Computed values

| compound | space group | case | method | volume [Å³/atom] | observed |
|---|---|---|---|---|---|
| Nb2W3C2N3 | P-6m2 | +2% biaxial strain in the (0001) plane | GGA-PBE | 11.1 | - |
| Al2PAs | P3m1 | -3% biaxial strain in the (11-20) plane | GGA-PBEsol | 20.9 | - |
| HfZrO4 | Pmmn | +2% biaxial strain in the (001) plane | PET-OMAD-S+D3(BJ) (machine-learned potential) | 11.1 | - |
| TiNbGe2 | Cmmm | -1% biaxial strain in the (001) plane | GGA-PBE | 16.5 | - |
| ScSbSe2Te | R3m | +1.6% biaxial strain in the (0001) plane | PBE+D3(BJ) | 26.9 | - |
| RuPt4 | I4/mmm | +1.5% biaxial strain in the (001) plane | GGA-PBE | 15.4 | - |
| rhombohedral Bi | R-3m | -1% biaxial strain in the (0001) plane | rSCAN | 36.6 | unstrained Bi (R-3m): volume 35.39 Å³/atom (diffraction) |
| 2H-Au | - | -0.5% biaxial strain in the (11-20) plane | SevenNet-l3i5 (machine-learned potential) | 18.1 | unstrained Au (P63/mmc): volume 17.77 Å³/atom (diffraction) |
| Cu2SiP2Cl2 | Fmm2 | - | GGA-PBE | 23.7 | - |
| Li2NiP2O7 | Imma | - | PBE+U | 12.3 | - |
| AgHV2O6 | R3 | - | vdW-DF-C09 | 10.5 | - |
| Ge5Sn3 | P3m1 | -1% biaxial strain in the (11-20) plane | PET-OMat-S (machine-learned potential) | 28.1 | - |
| InGaN2 | Cm | -1% uniaxial strain along [001] | SevenNet-l3i5 (machine-learned potential) | 13.8 | - |
| full-Heusler VFe2Al | - | - | SevenNet-0 (machine-learned potential) | 11.6 | - |
| face-centered cubic Ta | - | - | GGA-PBE | 18.8 | Ta (P-421m): volume 18.41 Å³/atom (diffraction) |
| cubic PbTiO3 | Pm-3m | started as Pmmm | DFT-LDA | 11.7 | PbTiO3 (P4mm): volume 12.67 Å³/atom (158 K, diffraction) |
| TiSi3C4 | P-4m2 | -1.2% uniaxial strain along [001] | MACE-MPA-0 (machine-learned potential) | 11.2 | - |
| Bi2Te2S | R3m | - | DFT-LDA | 29.8 | Bi2Te2S (R-3m): volume 32.48 Å³/atom (diffraction) |
| Co2Cu | I4/mcm | at 12 GPa | MEAM (force field) | 11.8 | - |
| SrAl2Si2 | P-3m1 | - | PET-OMat-S (machine-learned potential) | 22.9 | - |
| C3Si | P-4m2 | +2% biaxial strain in the (001) plane | GFN1-xTB (tight binding) | 8.4 | - |
| NaCl-type NiC | - | - | MACE-MPA-0 (machine-learned potential) | 8.4 | - |
| InF3 | P321 | - | GGA-PBEsol | 17.7 | InF3 (R-3c): volume 15.19 Å³/atom (diffraction) |
| BaSrMn2O6 | P-6m2 | spins alternating (0001) planes | r2SCAN meta-GGA | 13.1 | - |